First-principles data

Calculations on cubic intermetallic Gd4ScRu24 in I-43m, No. 217 with PBE+U yield a maximum local spin moment of 6.900 Bohr magnetons.
With DFT (r2SCAN), we obtain for VTaO4 in I41md a maximum local spin moment of 1.860 Bohr magnetons.
With LAK, we obtain for rhombohedral MnHgTe2 (manganese mercury telluride) in R3m, No. 160 (remark: not the ground state) a maximum local spin moment of 4.387 Bohr magnetons.
Calculations on tetragonal TiVO4 (titanium vanadium oxide) in I-4m2, No. 119 (started as Pmn21) with hybrid DFT (HSE06) yield a maximum local spin moment of 0.868 Bohr magnetons.
With PBE+U, we obtain for KSrFeO3 in Cmce a maximum local spin moment of 4.110 Bohr magnetons.
Calculations on trigonal GdYO3 (gadolinium yttrium oxide) in P3m1, No. 156 with DFT (r2SCAN) yield a maximum local spin moment of 6.751 Bohr magnetons.
With DFT (r2SCAN), we obtain for orthorhombic Fe9Ni3O16 (iron nickel oxide) in Pmm2, No. 25 a maximum local spin moment of 4.070 Bohr magnetons.
Calculations on monoclinic MnSnS2 (manganese tin sulfide) in C2/m, No. 12 with DFT (LDA) yield a maximum local spin moment of 4.343 Bohr magnetons.
With WC, we obtain for monoclinic Cr2F5 (chromium fluoride) in C2/c, No. 15 a maximum local spin moment of 2.922 Bohr magnetons. As measured, it has an ordered moment of 2.66 μB (for Cr, 2 K, neutron powder diffraction).
With DFT (r2SCAN), we obtain for orthorhombic CrCuO6Si2 in C222, No. 21 a maximum local spin moment of 3.000 Bohr magnetons.
With DFT-PBE, we obtain for orthorhombic BCCr2Pt in Cmcm, No. 63 a maximum local spin moment of 0.290 Bohr magnetons.
Calculations on orthorhombic Li2Ni2F7 (lithium nickel fluoride) in Ima2, No. 46 with PBE+U yield a maximum local spin moment of 2.320 Bohr magnetons.
Calculations on monoclinic Li3Ni2O6Sb in C2/c, No. 15 (-0.75% biaxial strain in the (100) plane) with DFT-PBE yield a maximum local spin moment of 1.533 Bohr magnetons, a strain energy E_s of 1.125 meV per atom and a mean biaxial stress (tension positive) of -2.115 GPa. Experimentally, Li3Ni2O6Sb (C2/m) has an ordered moment of 1.62 μB (for Ni, at a low temperature, by neutron diffraction, on a powder).
With PBE+U, we obtain for orthorhombic PdMnO3 (palladium manganese oxide) in Pmma, No. 51 a maximum local spin moment of 4.480 Bohr magnetons.
With optB86b-vdW, we obtain for cubic Cs2MoNaF6 (cesium molybdenum sodium fluoride) in Fm-3m, No. 225 (-1.2% biaxial strain in the (111) plane) a maximum local spin moment of 2.594 Bohr magnetons.
Calculations on Fe3Co3Si2 in R3m (-1.5% biaxial strain in the (0001) plane) with WC yield a maximum local spin moment of 2.647 Bohr magnetons.
Calculations on tetragonal Nb2VGe2 (niobium vanadium germanide) in P4/mbm, No. 127 with DFT-PBE yield a maximum local spin moment of 0.350 Bohr magnetons.
With PBE+U, we obtain for LiMnAsO5 in P-1 a maximum local spin moment of 3.150 Bohr magnetons.
Calculations on monoclinic NiMnV2O7 (nickel manganese vanadium oxide) in C2, No. 5 with hybrid DFT (HSE06) yield a maximum local spin moment of 4.415 Bohr magnetons.
Calculations on hexagonal intermetallic CeAgSn in P63mc, No. 186 with DFT-PBEsol yield a maximum local spin moment of 0.860 Bohr magnetons.
Calculations on rhombohedral Ti2RuFeO6 (titanium ruthenium iron oxide) in R3, No. 146 with LDA+U yield a maximum local spin moment of 3.605 Bohr magnetons.
Calculations on orthorhombic KNaNiF4 (potassium sodium nickel fluoride) in Fmm2, No. 42 with DFT-PBEsol yield a maximum local spin moment of 1.582 Bohr magnetons.
With DFT-PBEsol, we obtain for GdCuInO4 in I4mm (at 6 GPa) a maximum local spin moment of 6.768 Bohr magnetons.
With PBE+U, we obtain for Na2SnV3O8 in Cc a maximum local spin moment of 1.890 Bohr magnetons.